Calculated properties

compound	space group	case	observed	theory	remark	result
Mn₂CuGe	P4/mmm	↑↑ spin arrangement	-	DFT (LDA)	-	maximum local spin moment 2.391 μB
K₂PbMnV₂O₈	P3̄m1	using the K₂BaMnV₂O₈ cell parameters	-	DFT (PBEsol)	-	maximum local spin moment 4.009 μB
TiNiO₃	R3c	-	TiNiO3 (trigonal, R-3): ordered moment 2.2 μB (for Ni, 4.2 K)	MGGAC	not the ground state	maximum local spin moment 1.692 μB
Ag2CoSnS4	I-4	-1% biaxial strain in the (001) plane	-	DFT (r2SCAN)	-	maximum local spin moment 2.344 μB; energy relative to the unstrained structure 0.740 meV per atom; mean biaxial stress (tension positive) -0.527 GPa
BaLaFeSnO6	Pc	on the lattice of SrLaFeSnO6	-	vdW-DF-cx	-	maximum local spin moment 3.982 μB
ZnCuMo₂O₈	P1̄	under 16 GPa	-	r2SCAN0	-	maximum local spin moment 0.773 μB
Ba₂LaRuO₆	P1̄	-	ordered moment 1.96 μB (powder, for Ru, neutron diffraction)	PBEsol+SOC	-	maximum local spin moment 1.936 μB; maximum magnitude of the site-projected orbital moment 0.030 μB
NaCuMnSe2	Cm	+0.8% biaxial strain in the (001) plane	-	hybrid DFT (HSE06)	-	maximum local spin moment 4.394 μB
Zn₂VSe₄	I4̄	-	-	PBEsol+SOC	-	maximum local spin moment 1.093 μB; maximum magnitude of the site-projected orbital moment 0.016 μB
manganese selenate	Cmcm	biaxially strained by -0.75% in the (001) plane	unstrained MnSeO4 (α, NiSO4 type, Cmcm): ordered moment 4.76 μB (for Mn, 5 K, neutron diffraction)	DFT (r2SCAN)	-	maximum local spin moment 4.556 μB; energy relative to the unstrained structure 0.725 meV per atom; mean biaxial stress (tension positive) -0.963 GPa
Mg2Sc2MnS6	C2/m	-	-	hybrid DFT (HSE06)	-	maximum local spin moment 4.491 μB
Ag2CoSiTe4	I-42m	+2.4% biaxial strain in the (001) plane	-	DFT (r2SCAN)	-	maximum local spin moment 2.335 μB; energy relative to the unstrained structure 5.068 meV per atom; mean biaxial stress (tension positive) 1.182 GPa